We ran HSE06 on Sn substituting for Ga (site 1 of 2) in In2Ga2Al3N7 [R3m] (1 in 6) (remark: doubtful: the run may have ended in a false, metastable or unconverged electronic or spin state) and found that its calculated largest eigenvalue gap in the neighborhood of the Fermi level is 1.244 eV.
We ran r2SCAN on Ca$_2$Ag$_5$Zn$_2$ [P4/mmm, no. 123] and found that its lattice parameter a is 4.312 Å and its c-axis length is 9.751 Å.
When substitutional arsenic on the selenium site (AsSe) in Sb$_2$SeTe$_2$ [Pnma, no. 62] (1 out of 8) is calculated with r²SCANh (remark: doubtful: it relaxed to a cell whose proportions differ from the given one's by over 8%), the calculated largest eigenvalue gap in the neighborhood of the Fermi level is 0.602 eV, the calculated ε(lowest unoccupied) − ε(highest occupied) is 0.602 eV, the net spin magnetisation per cell is 1 μ_B and the maximum local spin moment is 0.485 μ_B. In experiments on undoped Sb2SeTe2 (alloy, R-3m), the band gap is 0.42 eV (98 K, FTIR).
When the (100) facet of Ag$_2$HgGeSe$_4$ [I$\bar{4}$2m, no. 121] (5.9 Å thick layer) is calculated with PBEsol, the calculated direct gap E$_g$,dir is 1.153 eV.
When Cs$_2$IrPdO$_6$ [P$\bar{3}$m1, no. 164] is calculated with HSE12s (remark: not the ground state), the calculated largest eigenvalue gap in the neighborhood of the Fermi level is 2.182 eV, the calculated ε(lowest unoccupied) − ε(highest occupied) is 2.182 eV and the maximum local spin moment is 1.454 μ_B.
We ran PBEsol on V$_2$FeGa [Ama2, no. 40] and found that its lowest ω$_{opt}$(Γ) (< 0 if imaginary) is 140.8 1/cm.
We ran r²SCAN+rVV10 on SrCu3Ge2 [P63/mmc] and found that its density of states N(E) averaged over approximately E$_F$ ± 0.4 eV is 0.379 states/eV per atom.
When substitutional phosphorus on the selenium site (PSe) (site 1 of 3) in ZrSn$_4$S$_7$Se$_3$ [P3m1, no. 156] (1 out of 9) is calculated with MS0 (remark: doubtful: it includes the strain energy of another functional's geometry), the substitutional energy is 2.06 eV.
When substitutional platinum on the nickel site (PtNi) (site 2 of 2) in α-NiMoO$_4$ [C2/m, no. 12] (1 out of 4) is calculated with vdW-DF-cx+U, the net spin magnetisation per cell is 6 μ_B and the maximum local spin moment is 1.806 μ_B.
When double perovskite Sr$_2$LuBiO$_6$ is calculated with MACE-MPA-0 (machine-learned potential), the volume per atom is 14.9 A^3/atom.
When HfSi$_6$C$_7$ [Imm2, no. 44] is calculated with r2SCAN, the lattice parameter a is 3.133 Å, the unit-cell edge length b is 22.37 Å, the c-axis length is 4.405 Å, the calculated density is 4.637 g/cm³, the average nearest-neighbour interatomic distance is 1.898 Å and the average nearest-neighbor distance around Si (CN = 4) is 1.899 Å.
We ran r2SCAN on a neutral vacant iridium site (VIr) (site 1 of 3) in Y$_2$MnIr$_4$Si$_3$ [P$\bar{4}$m2, no. 115] (30-atom supercell) (remark: not the ground state) and found that its average outward displacement of the defect's nearest neighbors is -0.082 Å and its greatest distance moved by any host atom is 0.098 Å.
When VMoB2 [Pmc21] is calculated with LDA, the density of states N(E) averaged over approximately E$_F$ ± 0.4 eV is 0.482 states/eV per atom.
We ran PBEsol on the (110) facet of TaPtAl [F$\bar{4}$3m, no. 216] (6.4 Å thick layer) and found that its surface energy σ is 2.56 J/m^2.
We ran r²SCAN+SOC on substitutional nitrogen on the arsenic site (NAs) (site 2 of 2) in In$_4$PAs$_2$Sb [I$\bar{4}$, no. 82] (1 out of 8) (remark: doubtful: it includes the strain energy of another functional's geometry) and found that its substitutional energy is 1.95 eV.
We ran HSE06 on Au3InAl [P21/m] (remark: doubtful: it includes the strain energy of another functional's geometry) and found that its ΔH$_f$ is -0.25 eV per atom.